Calculated properties

RuNaF6 (R-3)
functional: DFT-HSE06
calculated lowest direct bandgap: 3.82 eV

Sr$_{2}$ZrPt$_{4}$Ga$_{3}$ (No. 115)
functional: DFT-r2SCAN
Ga 4p orbital occupancy per atom: 2.4
centroid of the occupied Ga 4p PDOS (E$_{F}$ = 0): -3.16 eV

MgIn$_{2}$Al (No. 99)
functional: DFT-r2SCAN
average Bader volume of Mg: 7.6 Å3
average Bader volume of In: 27.4 Å3
average Bader volume of Al: 26.7 Å3

SrPd$_{2}$Ga$_{2}$ (No. 129)
functional: DFT-r2SCAN
density of states at the Fermi level: 0.48 per eV per atom

Ag$_{2}$MgGeSe$_{4}$ (No. 82)
functional: r2SCAN+rVV10 shifted to the HSE06 gap
ordinary refractive index at 589 nm: 3.01
refractive index at 589 nm for light polarized along c: 2.91

TmPt$_{2}$Si$_{2}$ (No. 139)
functional: DFT-r2SCAN
volume per atom: 16.8 Å3/atom
lab value: volume = 16.73 Å³/atom (diffraction)

Li$_{3}$Ca$_{2}$NbO$_{6}$ (No. 12)
functional: DFT-HSE06
calculated lowest direct bandgap: 5.59 eV
calculated band-gap energy (incl. SOC): 5.41 eV

AgCuIn$_{2}$Te$_{2}$Se$_{2}$ (No. 5)
functional: r2SCAN+rVV10
Ag 4d orbital occupancy per atom: 9.9
VBM-referenced center of mass of the occupied Ag 4d partial DOS: -3.84 eV
Cu 3d orbital occupancy per atom: 9.8
VBM-referenced center of mass of the occupied Cu 3d partial DOS: -1.88 eV
In 5s orbital occupancy per atom: 1.1
VBM-referenced center of mass of the occupied In 5s partial DOS: -6.36 eV

EuMgPd (No. 62)
functional: DFT-r2SCAN
G: 22.7 GPa
Young modulus: 59.5 GPa
Poisson's ratio: 0.31
density: 6.68 g/cc
bulk modulus B: 52.9 GPa
elastic anisotropy (universal index): 0.40

Rb$_{2}$TlMgF$_{5}$ (No. 71)
functional: r2SCAN shifted to the HSE06 gap
direct-transition absorption onset at α = 1 × 10⁴ cm⁻¹: 6.12 eV
calculated energy difference ΔE (absorption onset minus band gap): 0.50 eV
direct-transition absorption onset at α = 10 × 10⁴ cm⁻¹: 6.15 eV
absorption coefficient at 589 nm from direct transitions: 0.00 per μm
η$_{max}$ of an ideal 0.5 μm thick solar cell (direct transitions only): 0.0 %

InPSeS$_{3}$ (No. 1)
functional: r2SCAN+rVV10
pressure coefficient of the band gap dE_g/dP: -74.7 meV/GPa
calculated band gap volume deformation potential: 1.86 eV
calculated rate of change of the minimum vertical gap with the natural logarithm of volume: -0.01 eV
bulk modulus B: 24.8 GPa

Zn3TeO6 (R-3)
functional: DFT-r2SCAN
calculated direct band gap with SOC: 2.26 eV

IrB (No. 194)
functional: DFT-r2SCAN
plasma energy: 4.84 eV
root-mean-square Fermi velocity: 8.22 ×10⁵ m/s
ρλ: 19.5 ×10⁻¹⁶ Ω m²
lowest plasma frequency ω$_{p}$: 4.62 eV
ω$_{p}$,max: 5.26 eV
electrical resistivity times electron mean free path (ρ·λ) for transport along the best axis: 13.0 ×10⁻¹⁶ Ω m²

LiTl2InF6 (Fm-3m)
functional: DFT-r2SCAN
n-type DOS effective mass: 1.4 m0
effective conduction band density of states (300 K): 4e+19 cm^-3
energy difference between the first and second conduction bands: 1.33 eV
m$_{h}$: 1.9 m0
hole DOS mass m$_{dh}$: 9.3 m0
N$_{V}$ (300 K): 7.1e+20 cm^-3

Na$_{3}$YBi$_{2}$S$_{6}$ (No. 12)
functional: r2SCAN shifted to the HSE06 gap
direct-transition absorption onset at α = 1 × 10⁴ cm⁻¹: 3.28 eV
calculated energy difference ΔE (absorption onset minus band gap): 0.52 eV
direct-transition absorption onset at α = 10 × 10⁴ cm⁻¹: 3.39 eV
absorption coefficient at 589 nm from direct transitions: 0.00 per μm
η$_{max}$ of an ideal 0.5 μm thick solar cell (direct transitions only): 2.4 %

Sn$_{5}$O$_{2}$(PO$_{4}$)$_{2}$ (No. 2)
functional: r2SCAN shifted to the HSE06 gap
n at 589 nm along the indicatrix axis 34° from the crystallographic c axis: 2.01
n at 589 nm along the indicatrix axis 56° from the crystallographic c axis: 2.07
index of refraction at 30° to the a-axis for a wavelength of 589 nm: 2.10

La$_{2}$Ni$_{4}$AgSn$_{3}$ (No. 115)
functional: DFT-r2SCAN
absorptive part of the interband relative permittivity at 0.5 eV: 62
absorptive part of the interband relative permittivity at 0.75 eV: 30
absorptive part of the interband relative permittivity at 1 eV: 22
absorptive part of the interband relative permittivity at 1.25 eV: 19
absorptive part of the interband relative permittivity at 1.5 eV: 19
absorptive part of the interband relative permittivity at 2 eV: 14

Hg3AsS4Cl (P63mc)
functional: r2SCAN shifted to the HSE06 gap
ordinary refractive index at 589 nm: 2.90
refractive index at 589 nm for light polarized along c: 2.46

FeIr2Al8 (Immm)
functional: DFT-r2SCAN
absolute local spin moment on Fe including SOC: 1.90 Bohr magnetons

Cs$_{2}$MnI$_{5}$ (No. 123)
functional: r2SCAN+U+rVV10
average Bader volume of Cs: 39.9 Å3
average Bader volume of Mn: 12.7 Å3
average Bader volume of I: 48.8 Å3

Cs2RbGaO3 (C2/m)
functional: DFT-r2SCAN
E$_{hull}$: 10 meV atom⁻¹
E$_{coh}$: 3.62 eV/atom
density: 4.97 g/cc

Sr2Pt7In12 (P-6)
functional: DFT-r2SCAN
volume per atom: 21.7 Å3/atom

ordered LaSe$_{1.75}$S$_{0.25}$ (No. 1)
functional: r2SCAN+rVV10
E$_{hull}$: 4 meV atom⁻¹
E$_{coh}$: 5.30 eV/atom
density: 6.18 g/cc

K$_{2}$CoS$_{2}$ (No. 72)
functional: r2SCAN+rVV10 shifted to the HSE06 gap
direct-transition absorption onset at α = 1 × 10⁴ cm⁻¹: 3.70 eV
calculated energy difference ΔE (absorption onset minus band gap): 0.01 eV
direct-transition absorption onset at α = 10 × 10⁴ cm⁻¹: 3.71 eV
absorption coefficient at 589 nm from direct transitions: 0.00 per μm
η$_{max}$ of an ideal 0.5 μm thick solar cell (direct transitions only): 0.5 %

Ho$_{4}$O$_{4}$(BO$_{3}$)Cl (No. 14)
functional: DFT-r2SCAN
m$_{h}$* (11° from c*): 5.4 m0
hole eff. mass (b direction): 6.3 m0
hole effective mass at 11° from the a axis: 14 m0

NbW$_{2}$Se$_{2}$S$_{4}$ (No. 160)
functional: r2SCAN+rVV10
logarithmic volume derivative of the magnetic moment: 0.99
bulk modulus B: 40.2 GPa

KCr(CO$_{3}$)$_{2}$ (No. 148)
functional: r2SCAN+U
modulus of the chromium nuclear quadrupole coupling e²Qq/h: 1.26 MHz
highest ν$_{NQR}$(Cr): 0.632 MHz
principal EFG component V$_{zz}$ at the C site: 3.01 ×10²¹ V/m²
carbon electric field gradient (EFG) asymmetry parameter: 0.00
principal EFG component V$_{zz}$ at the O site: 12.7 ×10²¹ V/m²
oxygen electric field gradient (EFG) asymmetry parameter: 0.94

TaVW (No. 74)
functional: DFT-r2SCAN
formation energy from the elements: -0.14 eV/atom

C$_{11}$H$_{8}$BrNO$_{3}$ (No. 2)
functional: r2SCAN+rVV10
stiffness matrix element C$_{45}$: 0.1 GPa
stiffness matrix element C$_{46}$: -4.7 GPa
stiffness matrix element C$_{56}$: 1.2 GPa

In (Fddd)
functional: DFT-r2SCAN
unscreened Drude plasma frequency ħω_p: 10.17 eV
minimum principal-axis bare plasma energy ħω_p,min: 9.74 eV
energy of the lowest plasmon mode: 10.99 eV
plasmonic FOM (−Re ε/Im ε) at 633 nm: 2.1
percentage of solar radiation absorbed by an opaque slab: 10 %
VLT (10 nm film): 14 %
lab value: In (I4/mmm): plasma energy = 10.9 eV (unrestricted Drude plus two-Lorentz fit)

KAgC$_{2}$ (No. 123)
functional: DFT-r2SCAN
average Bader volume of K: 22.5 Å3
average Bader volume of Ag: 35.7 Å3
average Bader volume of C: 17.8 Å3

Sc$_{6}$Ga$_{2}$C (No. 123)
functional: DFT-r2SCAN
volume per atom: 19.4 Å3/atom